First-principles data

With rSCAN, we obtain for Pb3HfMn2O9 (P-3m1) (remark: doubtful: it includes the strain energy of another functional's geometry) an E_f of -2.12 eV atom⁻¹.

Calculations on Mn4NbV3 (Pmmm, No. 47) with RPA@r²SCAN (remark: doubtful: it includes the strain energy of another functional's geometry) yield an E_f of -0.22 eV atom⁻¹.

With r2SCAN meta-GGA, we obtain for MoReO6 (P4/mmm, No. 123) (remark: doubtful) an E_f of -1.86 eV atom⁻¹.

With LAK, we obtain for V2MnPbK2O8 (P-3m1, No. 164) (remark: doubtful: it includes the strain energy of another functional's geometry) an E_f of -2.41 eV atom⁻¹.

With PET-OMat-S (machine-learned potential), we obtain for InCuSTe (R3m, No. 160) an E_f of -0.31 eV atom⁻¹.

With DFT (PBEsol), we obtain for Rb2MnI6 (Fm-3m) an E_f of -1.03 eV atom⁻¹.

Calculations on SrPdBr6 (R-3) with r2SCAN meta-GGA yield an E_f of -1.16 eV atom⁻¹.

With DFT-LDA, we obtain for WPtTe4 (R-3m, No. 166) (remark: doubtful: it includes the strain energy of another functional's geometry) an E_f of 0.06 eV atom⁻¹.

With SevenNet-0 (machine-learned potential), we obtain for Ta3WS7Te (Pm, No. 6) (remark: doubtful: it includes the strain energy of another functional's geometry) an E_f of -0.94 eV atom⁻¹.

With MS-B86bl, we obtain for Sc2PtAl4Ge2 (I4/mmm) (remark: doubtful: it includes the strain energy of another functional's geometry) an E_f of -0.70 eV atom⁻¹.

Calculations on Rb2MoOCl5 (I4mm) with LAK (remark: doubtful: it includes the strain energy of another functional's geometry) yield an E_f of -1.93 eV atom⁻¹.

With PET-MAD-S 1.6 (machine-learned potential), we obtain for Al6NbZr (Amm2, No. 38) an E_f of -0.41 eV atom⁻¹.

When FeGa3 (P42/mnm) is measured, the formation enthalpy is -99.2 kJ/mol, or -0.257 eV/atom (powder, 298 K, direct synthesis calorimetry). With AM05, we obtain for iron trigallide (P42/mnm, No. 136) (remark: doubtful: it includes the strain energy of another functional's geometry) an E_f of -0.29 eV atom⁻¹.

Calculations on Al3Cu2Lu (P6/mmm, No. 191) with rMS-RPBEl (remark: doubtful: it includes the strain energy of another functional's geometry) yield an E_f of -0.39 eV atom⁻¹.

Calculations on Sc2YSi4 (Immm, No. 71) with DFT (PBEsol) yield an E_f of -0.82 eV atom⁻¹.

Calculations on Nb2Mo2CN (P3m1, No. 156) with HSE06 hybrid DFT (remark: doubtful: it includes the strain energy of another functional's geometry) yield an E_f of -0.44 eV atom⁻¹.

With PBE+U, we obtain for AuNi2Gd3 (Pnma, No. 62) an E_f of -0.50 eV atom⁻¹.

Calculations on AlRuCrHf (F-43m, No. 216) with DFT (PBEsol) yield an E_f of -0.41 eV atom⁻¹.

Calculations on AlAu3 (I4/mcm, No. 140) with AM05 (remark: doubtful: it includes the strain energy of another functional's geometry) yield an E_f of -0.24 eV atom⁻¹.

With TM, we obtain for Ga2AlN2As (P3m1) (remark: doubtful: the cell isn't fully relaxed) an E_f of -0.36 eV atom⁻¹.

Calculations on WVO4 (I41md) with DFT-LDA (remark: doubtful: it includes the strain energy of another functional's geometry) yield an E_f of -2.62 eV atom⁻¹.

Calculations on Pt5Cu (P4/mmm) with vdW-DF-cx yield an E_f of -0.04 eV atom⁻¹.

Calculations on Fe2TiSi (Fm-3m, No. 225) with OFR2 yield an E_f of -0.70 eV atom⁻¹.

With vdW-DF3-opt1, we obtain for TiHf4S4Se6 (P3m1, No. 156) an E_f of -1.48 eV atom⁻¹.